Formula, Symmetry, Theory, Remark, Total magnetic moment per atom [Bohr magnetons per atom], measured
NaLiO, "P-43m, #215", DFT (r2SCAN), -, 0.00, -
KNO3, I4cm, DFT-PBE, -, 0.00, -
Fe3Ga2Ge3, "P-4n2, #118", DFT (LDA), -, 0.00, -
Rb2MnBr5, "P4/mmm, #123", DFT (r2SCAN), -, 0.00, -
Ni4AlSi, Pmn21, DFT (r2SCAN), -, 0.00, -
Cs8Te3, "Pmmm, #47", DFT (r2SCAN), -, 0.00, -
MnRuAs, Ima2, DFT (r2SCAN), -, 1.36, MnRuAs (P-62m): net moment = 1.32 μB/atom (from the saturation magnetisation)
Ti3NbAl2, "P-3m1, #164", DFT (r2SCAN), -, 0.03, -
LiIrSi, P4/nmm, DFT-PBE, -, 0.00, -
MgO2, P6/mmm, DFT-PBE, -, 0.00, -
ScCu4B, R3m, DFT (r2SCAN), -, 0.00, -
UNb2O7, Cmcm, DFT (r2SCAN), the magnetic order is undecided, 0.20, -